Computed values

CdClF in R-3m, (0001) surface by HSE06, as a correction to r²SCAN+rVV10 => HSE06 ionization potential 9.05 eV, depth of the HSE06 conduction band edge below the vacuum level at the most stable surface 4.42 eV
AgLiLu2O4(0001) slab in P-3m1, against: InP by HSE06, as a correction to r²SCAN+rVV10 => HSE06 ionization potential 4.80 eV, EA (HSE06) 0.70 eV
S2W(0001) slab in P6_3/mmc by HSE06, as a correction to r²SCAN+rVV10 => HSE06 ionization potential 5.24 eV, EA (HSE06) 3.95 eV [observed: S2W (R3m): ionisation energy = 5.74 eV (film, 1 layer), electron affinity = 3.62 eV (film, 1 layer, inverse photoemission with UPS)]
Be6CdH12(40-41) slab in R-3, against: Si by HSE06, as a correction to r²SCAN+rVV10 => HSE06 ionization potential 5.29 eV, EA (HSE06) 2.06 eV
CaF20Mo3(021) slab in P-1 by HSE06, as a correction to r²SCAN+U+rVV10 => HSE06 ionization potential 11.13 eV, depth of the HSE06 conduction band edge below the vacuum level at the most stable surface 6.56 eV
F5KO4W2(001) slab in C2/c by HSE06, as a correction to r²SCAN+rVV10 => HSE06 ionization potential 10.16 eV, depth of the HSE06 conduction band edge below the vacuum level at the most stable surface 5.72 eV
NbReO6 in P21, (001) surface by HSE06, as a correction to r²SCAN+rVV10 => HSE06 ionization potential 9.75 eV, depth of the HSE06 conduction band edge below the vacuum level at the most stable surface 7.03 eV
Bi6Cl7NbO8(001) slab in P2_1/m by HSE06, as a correction to r²SCAN+rVV10 => HSE06 ionization potential 7.98 eV, EA (HSE06) 5.42 eV